First-principles data

According to r2SCAN, Cs3Li2Cl5 in Imm2 has a mean atomic volume of 29 A^3/atom. At the PBEsol level, hafnon (hafnium orthosilicate) ((001) in-plane biaxial strain of +3%) shows a strain energy of 21.99 meV atom⁻¹ and an avg. in-plane stress (+ = tension) of 10.16 GPa. At the PBEsol level, BeMg3S4 in P-43m shows a conduction-band effective mass of 0.27 m0. According to r2SCAN, tetragonal CaRhGeSi$_{2}$ in No. 107 has a ρλ product along [001] of 16.58 10⁻¹⁶ Ω m². According to HSE06, trigonal Ga$_{2}$AlBSb$_{4}$ in No. 156 ((0001) in-plane biaxial strain of +1%) has a mean atomic volume of 27 A^3/atom. At the LAK level, Pt4Sn in I4/m shows an E$_{f}$ of -0.2 eV atom⁻¹. At the mBEEF level, monoclinic ordered Mg$_{0.75}$Zn$_{0.25}$O in No. 6 shows an E$_{f}$ of -2.6 eV atom⁻¹. According to HSE06, PbCd3S2Te2 in P3m1 (on the lattice of HgCd3S2Te2) has a computed bandgap energy of 1.2 eV. At the PBEsol level, monoclinic CsGaSe$_{2}$ in No. 15 (remark: doubtful) shows a conduction-band effective mass of 0.62 m0. When NbIr3 (Pm-3m) is measured, the volume is 14.75 Å³/atom (diffraction). At the HISS level, Cu3Au-type NbIr$_{3}$ shows a mean atomic volume of 14 A^3/atom. According to r2SCAN, monoclinic MgAgAl$_{4}$ in No. 12 ((001) in-plane biaxial strain of +0.8%) has a unit-cell edge length a of 5.027 Å, a unit-cell parameter b of 8.747 Å, a c-axis length of 4.999 Å, a mass per unit volume of 3.858 g cm⁻³, a mean nearest-neighbor separation of 2.850 Å and a shortest bond length from Al to its first coordination sphere of 2.836 Å. At the PET-OMat-S (machine-learned potential) level, orthorhombic Cd$_{5}$Hg$_{2}$S$_{6}$Se in No. 44 (+2% [100] uniaxial strain, lateral dimensions fixed) shows a lowest zone-centre optic mode frequency (negative when imaginary) of 24.08 cm-1.